[DFT-HSE06] In2Se5 (Cc, No. 9): theoretical Eg^dir = 1.97 eV
[DFT-HSE06] GaTe (Cmc21, No. 36): theoretical Eg^dir = 1.96 eV; vs measured: GaTe (P63/mmc): smallest direct gap 1.45 eV (film, optical transmission)
[DFT-HSE06] TiO2-II: theoretical Eg^dir = 4.30 eV, mass per unit volume = 4.37 g/cm^3, E_compound − E_competing phases = 29 meV atom⁻¹; vs measured: density 4.329 g/cm³ (TiO2 II (α-PbO2 type)); TiO2 (anatase, I41/amd): smallest direct gap 3.5 eV
[DFT-HSE06] BaSiN2 (Cmce, No. 64): theoretical Eg^dir = 4.30 eV; vs measured: optical gap 4.1 eV (roughly, at an unstated temperature)
[DFT-HSE06] SrAl2Te4 (I422, No. 97): theoretical Eg^dir = 2.33 eV
[DFT-HSE06] As6S5 (P1): theoretical Eg^dir = 2.36 eV
[r2SCAN0] ZnPdF6 (R-3, No. 148): theoretical Eg^dir = 5.20 eV, mass per unit volume = 4.94 g/cm^3, E_compound − E_competing phases = -84 meV atom⁻¹; vs measured: density 4.9 g/cm³ (LiSbF6 type, X-ray)
[DFT-PBEsol] LiHf2N3 (P-3m1, No. 164): theoretical Eg^dir = 2.55 eV, theoretical electronic band gap Eg with SOC included = 1.76 eV
[DFT-HSE06] SnWO4 (P213, No. 198): theoretical Eg^dir = 4.75 eV, theoretical electronic band gap Eg with SOC included = 4.55 eV; vs measured: band gap 2.7 eV (β, approximate), band gap 2.6 eV (β, cubic)
[DFT-HSE06] BaAl2O(BO3)2 (Cmcm, No. 63): theoretical Eg^dir = 5.64 eV; vs measured: BaAl2O(BO3)2 (R32): optical gap 6.19 eV
[DFT-HSE06] Rb3LaIrO6 (P63/mmc, No. 194): theoretical Eg^dir = 2.06 eV
[r2SCANh] LiHf3NiPd2AlSn2 (Imm2, No. 44): theoretical Eg^dir = 1.00 eV, theoretical electronic band gap Eg with SOC included = 0.87 eV, mass per unit volume = 9.89 g/cm^3, E_compound − E_competing phases = 15 meV atom⁻¹